[HSE06] Nb2CrMo3 (R-3m): volume = 16.1 Å³/atom
[rev-vdW-DF2] orthorhombic Y-Au-Al compound Y2Au2Al (Cmmm, orthorhombic): density of states within about 0.2 eV of the Fermi level = 0.640 states/eV per atom
[r2SCAN+D3(BJ)-ATM] orthorhombic Be2PN3 (Cmc21, orthorhombic), under uniaxial strain of +0.75% in the [001] direction: lowest optical phonon at the zone centre (negative if imaginary) = 331.2 cm⁻¹, mean electronic relative permittivity = 4.351, long-wavelength refractive index (mean over directions) = 2.086
[r²SCAN] tetragonal BeCN2 (I-4m2, tetragonal), (001) in-plane biaxial strain of +4.5%: strain normal to the (001) plane = -1.641 %
[PET-OMat-S+D3(BJ) (machine-learned potential)] wurtzite AlAs (P63mc, hexagonal): mean lattice thermal conductivity at 300 K = 62.90 W/(m K), lattice thermal conductivity across the c axis at 300 K = 62.18 W/(m K), lattice thermal conductivity along the c axis at 300 K = 64.35 W/(m K), mean lattice thermal conductivity at 300 K with a single isotope of each element = 62.90 W/(m K); vs experimental value: AlAs (F-43m): thermal conductivity = 0.9 W/(cm K), or 90 W/(m K) (300 K, lattice part), thermal conductivity = 91 W/(m K) (300 K, handbook value); AlAs (sphalerite, F-43m): thermal conductivity = 84 W/(m K) (300 K)
[r²SCAN] rhombohedral ZnIn4As4S (R3m, rhombohedral): density = 5.285 g/cm³, mean distance to the nearest neighbour = 2.553 Å, lattice constant a = 4.250 Å, lattice constant c = 51.60 Å, mean distance from the As site to its 4 nearest neighbours = 2.608 Å
[PBEsol] hexagonal LaZrB4 (lanthanum zirconium boride) (P6/mmm, hexagonal): density of states within about 0.2 eV of the Fermi level = 0.323 states/eV per atom, shear modulus (Hill average) = 171.1 GPa, Young's modulus (Hill average) = 390.9 GPa, elastic constant C11 = 404.9 GPa, elastic constant C12 = 51.57 GPa, elastic constant C13 = 84.12 GPa
[r²SCAN] tetragonal Ga5P4As (I-4m2, tetragonal): elastic constant C13 = 58.34 GPa, elastic constant C33 = 137.7 GPa, elastic constant C44 = 71.57 GPa, Poisson's ratio (Hill average) = 0.228, Vickers hardness (empirical estimate) = 8.556 GPa, longitudinal speed of sound in a polycrystal = 6.052 km/s
[HSE06] monoclinic Ta-V-Co-Ni compound Ta2VCo2Ni (C2/m, monoclinic) (remark: without LO-TO splitting): top optical phonon = 361 cm-1
[r²SCAN] hexagonal KPbSb (potassium lead antimonide) (P63mc, hexagonal): energy of formation = -0.44 eV/atom
[HISS] tetragonal Ba-Mg-Cu compound BaMgCu (P4/nmm, tetragonal): volume = 32.0 Å³/atom
[mTASK] trigonal Pb3ZnS3Se (P3m1, trigonal): hole mass (harmonic mean over directions) = 0.803 m_e
[rVV10+SOC] trigonal Sn3S5Se (P3m1, trigonal), in the unit cell of V3S5Se: density of states within about 0.2 eV of the Fermi level = 0.347 states/eV per atom
[PBEsol] trigonal RbScZnCl6 (rubidium scandium zinc chloride) (P312, trigonal): volume = 28.7 Å³/atom
[B3LYP] TaNO (I41md), +0.75% biaxial strain in the (001) plane: calculated band gap = 2.48 eV; vs experimental value: unstrained TaNO (P21/c): band gap = 2.4 eV (powder, metal-loaded photocatalyst)
[PET-OMat-S (machine-learned potential)] cubic C (Fd-3m, cubic), under uniaxial strain of -1.5% in the [110] direction, other dimensions fixed: energy relative to the unstrained cell = 4.730 meV/atom, uniaxial stress, positive in tension = -17.72 GPa
[r²SCAN] rhombohedral InGaAl3N5 (indium gallium aluminum nitride) (R3m, rhombohedral): energy of formation = -1.08 eV/atom
[optB86b-vdW] rhombohedral Pb2Zn3S2Se3 (R3m, rhombohedral): calculated smallest direct gap = 0.880 eV
[PBEsol] monoclinic ZnCdOS (Cc, monoclinic): hole mass (harmonic mean over directions) = 0.232 m_e, shear modulus (Hill average) = 24.57 GPa, Young's modulus (Hill average) = 67.73 GPa, highest zone-centre vibration of the computed cell = 472.9 cm⁻¹, energy of mixing from Cd2OS and Zn2OS in the I-42d structure = -2.459 meV/atom, Poisson's ratio (Hill average) = 0.378
[WC] Ta4W (R-3m): density of states within about 0.2 eV of the Fermi level = 1.096 states/eV per atom
[HSE06] hexagonal YSi2: volume = 19.0 Å³/atom; vs experimental value: volume = 17.71 Å³/atom (diffraction)
[HLE17] trigonal Ti2CN4 (P-3m1, trigonal): hole mass (harmonic mean over directions) = 2.014 m_e
[rev-vdW-DF2] Y3Au2Ge (P4/mmm) (remark: doubtful: it includes the strain energy of another functional's geometry): energy of formation = -0.85 eV/atom
[HISS] Li2IrGa (F-43m): volume = 13.0 Å³/atom; vs experimental value: Li2IrGa (Fm-3m): volume = 13.77 Å³/atom (diffraction)